Computed values

compound & symmetry & case & experiment & functional & remark & result \\
\hline
Ir4CoAl5 & P4/mmm & (110) surface, 6.3 Å film & - & PET-OMat-S (machine-learned potential) & - & E_surf 1.95 J/m^2 \\
NiCoLaP2(100) slab & #119 & 3.8 Å film & - & GGA-PBEsol & - & E_surf 1.34 J/m^2 \\
Ta2WN3 & P3 & - & - & r²SCAN-L & - & DOS near E_F (about ±0.4 eV) 0.384 states/eV per atom \\
Ba6FeCoC8 & P-1 & - & - & HSE & doubtful: it includes the strain energy of another functional's geometry & enthalpy of formation 0.08 eV per atom \\
Ir2Tm & #227 & neutral thulium-site vacancy (V_Tm), 24-atom cell & - & r²SCAN & doubtful: the cells may be in different spin or electronic states, so their differences needn't come from the stated change & DOS near E_F (about ±0.4 eV) 1.333 states/eV per atom; spin polarization ratio near the Fermi energy -48.44 %; total spin magnetic moment of the cell 14.01 Bohr magnetons; largest on-site spin moment 1.695 Bohr magnetons \\
HgCdMgS3(010) slab & #44 & 10.3 Å film & - & MS-PBEl & - & calculated lowest direct band-gap energy E_dir 1.746 eV \\
Mo5Ta4 & #139 & zirconium substituting for tantalum (Zr_Ta), 1 in 12 & - & DFT-LDA & - & DOS near E_F (about ±0.4 eV) 0.701 states/eV per atom \\
CuLaSe2 & #14 & - & a = 6.814, b = 7.582, c = 7.205 Å (153 K, X-ray diffraction, on the paper's own axes) & r²SCAN & - & lattice parameter along the a axis 6.852 angstrom; cell parameter along the b axis 7.594 angstrom; unit cell dimension c 7.244 angstrom; angle between the a and c axes of the conventional cell 97.24 degrees \\
GaAl2P2Sb & Imm2 & Bi substituting for Sb, 1 in 5 & - & DFT-LDA & doubtful: it includes the strain energy of another functional's geometry & substitutional energy 0.55 eV \\
InCo2Nb2(101) slab & #127 & 8.4 Å film & - & HSE & - & E_vac − E_F 3.80 eV \\
Zn2Ag2MgSr(11-20) slab & #164 & 9.0 Å film & - & MVS & - & E_vac − E_F 3.53 eV \\
Pt3WRe2Hf6 & #65 & - & - & SCAN & - & DOS near E_F (about ±0.4 eV) 0.481 states/eV per atom \\
Ga4PtY(110) slab & #63 & 4.1 Å film & - & GGA-PBEsol & doubtful & DOS near E_F (about ±0.2 eV) 0.504 states/eV per atom \\
CaBa5(010) slab & #38 & 4.3 Å film & - & HSE & doubtful: it includes the strain energy of another functional's geometry & E_surf 0.34 J/m^2 \\
Ga4Pt4Ca3 & #121 & neutral calcium-site vacancy (V_Ca) (site 1 of 2), 33-atom cell & - & vdW-DF & - & DOS near E_F (about ±0.4 eV) 0.393 states/eV per atom \\
Ga7PdY2 & #99 & neutral gallium-site vacancy (V_Ga) (site 5 of 5), 30-atom cell, from the pure elements & - & GGA-PBEsol & - & defect formation enthalpy ΔH_f 0.05 eV \\